Calculated properties

AsP₂ in C2/m by PET-OMat-S (machine-learned potential) (remark: doubtful: it includes the strain energy of another functional's geometry) → energy relative to the P21/m phase -32.66 meV per atom
WSnS₄ in Pmma, -0.5% [010] uniaxial strain by DFT (LDA) (remark: doubtful) → DOS within ~0.4 eV of EF 0.336 states/eV per atom
ZrTiC in R3m by vdW-DF (remark: doubtful: it includes the strain energy of another functional's geometry) → ΔHf -0.70 eV atom⁻¹
As2S3 in C2/m by r²SCAN+D3(BJ) → lowest zone-center optical phonon frequency (negative if imaginary) 57.62 cm-1
Mg₃As₂ in Pn3̄m, +2.4% equibiaxial strain in (001) by DFT (LDA) → cell volume per atom 23.5 Å^3/atom [experiment: unstrained Mg3As2 (Pn-3m): volume = 22.70 Å³/atom (diffraction)]
alpha-cristobalite SiO2 in P41212 by DFT (PBE) → ΔHf -2.73 eV atom⁻¹ [experiment: formation enthalpy = -909.5 kJ/mol (α-cristobalite, 298 K)]
AgZnAs in F-43m by SevenNet-l3i5 (machine-learned potential) → bulk modulus B 67 GPa
GaAlPSb in Pmm2 by r²SCAN+D3(BJ) → VRH shear modulus G 42.06 GPa, VRH Young's modulus 105.6 GPa, Poisson's ratio from the Hill-averaged bulk and shear moduli 0.255, theoretical Vickers hardness (Hv, empirical model) 6.351 GPa, longitudinal wave velocity of the polycrystalline aggregate 5.465 km/s
YAg2B2C in I4/mmm by DFT (PBEsol) (remark: without LO-TO splitting) → maximum zone-center phonon frequency (no LO-TO splitting) 1446 cm-1
FeBC in P6₃mc, in the unit cell of OsBC by DFT (PBE) → total magnetic moment per atom 0.95 μB/atom
Cd₂SSe in R3m, +1.5% equibiaxial strain in (0001) by WC → direction-averaged hole mass mh (harmonic mean) 0.184 mₑ
HgZnSSe in R3m, -2.4% uniaxial strain along [0001] by DFT (PBEsol) → lattice constant a 4.068 Å, unit-cell edge length c 19.80 Å, density ρ 6.621 g/cc, average nearest-neighbor distance 2.436 Å, smallest first-neighbour distance of selenium 2.415 Å, distance from Se to its farthest first-shell neighbor 2.599 Å